According to SevenNet-0 (machine-learned potential), NiAs-type SnCu (P63/mmc) has an atomic volume of 19.4 A^3/atom. As measured, it has a volume of 19.33 Å³/atom (diffraction).